DFT results

## HfZrSe3Te in P3m1, +1% biaxial strain in the (0001) plane, other dimensions held
rev-vdW-DF2 results
density of states within about 0.2 eV of the Fermi level: 0.192 states/eV per atom

## SnGe in F-43m
rSCAN results
remark: doubtful: it includes the strain energy of another functional's geometry
formation energy: 0.04 eV/atom

## Cs3Rb2Cl5 in P4/mmm
LDA results
hole mass (harmonic mean over directions): 1.163 m_e

## GdVO4 in I41/amd, +2% biaxial strain in the (001) plane, other dimensions held
GGA-PBE results
net magnetic moment: 1.17 μB/atom

## MgSnN2 in P3m1, -1.6% biaxial strain in the (11-20) plane
WC results
energy relative to the unstrained cell: 4.631 meV/atom
mean in-plane stress, positive in tension: -3.214 GPa

## SnGeSi in P3m1, -2.4% uniaxial strain along [0001]
optB88-vdW results
volume: 26.4 Å³/atom

## ZrMoO4 in P21, +4.5% uniaxial strain along [001]
GGA-PBE results
density of states within about 0.4 eV of the Fermi level: 0.349 states/eV per atom

## Mn2NCl in P3m1, on the lattice of Co2NCl
AM05 results
density of states within about 0.2 eV of the Fermi level: 0.785 states/eV per atom
mean Fermi velocity: 1.964 10⁵ m/s
spin polarisation near the Fermi level: 58.76 %
largest spin moment on one atom: 2.900 μB

## hexagonal Gd2O3 in P-3m1
GGA-PBE results
formation energy: -3.41 eV/atom
experimental value: Gd2O3 (Ia-3): formation enthalpy -1818 kJ/mol

## Al3PAs2 in P3m1
GW (G0W0@PBEsol) results
calculated smallest direct gap: 2.975 eV

## NbMoCo6 in P-6m2
GGA-PBE results
net magnetic moment: 0.28 μB/atom

## geikielite (MgTiO3)
GGA-PBEsol results
volume: 10.2 Å³/atom
experimental value: volume 10.25 Å³/atom (diffraction)

## β-BiI in C2/m
PBE+D3(BJ) results
shortest distance from Bi to another atom: 3.039 Å

## Ag2Sc2TeSe3 in Fmm2
GGA-PBEsol results
formation energy: -0.84 eV/atom

## Ba3HfZr2O9 in P4/mmm
LDA results
calculated smallest direct gap: 3.314 eV

## CuAlAsCl in R3m, -2.4% biaxial strain in the (0001) plane
PBEsol+U results
mean electron effective mass: 0.22 m_e

## ZrBr4 in P2/c, +3% biaxial strain in the (001) plane, other dimensions held
r²SCAN+D3(BJ) results
remark: doubtful
hole mass (harmonic mean over directions): 1.859 m_e

## GeSi2C3 in Cm
GGA-PBE results
density of states within about 0.4 eV of the Fermi level: 0.185 states/eV per atom

## PtNiSi2 in Pmn2_1, -1.2% biaxial strain in the (010) plane
PET-OMAD-S (machine-learned potential) results
volume: 13.3 Å³/atom

## WC-type TaC
GGA-PBEsol results
resistivity times mean free path, ρλ (in the basal plane): 5.907 10⁻¹⁶ Ω m²
resistivity times mean free path, ρλ (along c): 9.822 10⁻¹⁶ Ω m²

## WV3P4 in P-3m1
PET-MAD-S 1.6 (machine-learned potential) results
formation energy: -0.77 eV/atom

## TiNbN2 in I4_1/amd
GGA-PBE results
density of states within about 0.2 eV of the Fermi level: 0.456 states/eV per atom

## Gd3Fe2AlGe2 in Cmcm
PBE+U results
net magnetic moment: 2.35 μB/atom

## Co5Ag2Cu in P3m1, -2.25% biaxial strain in the (0001) plane
GGA-PBEsol results
strain normal to the (0001) plane: 1.581 %

## Fe6Co5Ni in Pmmm, +4.5% shear strain between [010] and [100]
GGA-PBEsol results
density of states within about 0.4 eV of the Fermi level: 0.902 states/eV per atom
spin polarisation near the Fermi level: -63.29 %
largest spin moment on one atom: 2.705 μB
energy relative to the unstrained cell: 10.14 meV/atom
shear stress: 6.411 GPa

## Ta3Al5 in P4/mmm
PET-OMAD-S (machine-learned potential) results
lowest optical phonon at the zone centre (negative if imaginary): 88.30 cm⁻¹

## In3P2Sb in P3m1
GGA-PBEsol results
volume: 28.3 Å³/atom

## GaAl4As5 in Imm2
PET-MAD-S 1.6+D3(BJ) (machine-learned potential) results
shear modulus (Hill average): 40.32 GPa
Young's modulus (Hill average): 101.4 GPa
Poisson's ratio (Hill average): 0.257
Vickers hardness (empirical estimate): 6.088 GPa
longitudinal speed of sound in a polycrystal: 5.507 km/s
transverse speed of sound in a polycrystal: 3.149 km/s

## NbRh in Pmma
GGA-PBEsol results
density of states within about 0.2 eV of the Fermi level: 1.023 states/eV per atom
mean Fermi velocity: 4.025 10⁵ m/s

## Ba2ZrTiO6 in Pmm2
GGA-PBE results
lattice constant a: 4.137 Å
lattice constant b: 8.173 Å
lattice constant c: 4.218 Å
density: 5.934 g/cm³
mean distance to the nearest neighbour: 2.150 Å

## GaAl2As3 in P3m1, +1.6% uniaxial strain along [1-100], other dimensions held
GGA-PBEsol results
remark: doubtful
static dielectric constant: 13.3

## Li2AuSn in F-43m
LDA results
volume: 16.1 Å³/atom
experimental value: volume 16.68 Å³/atom (diffraction)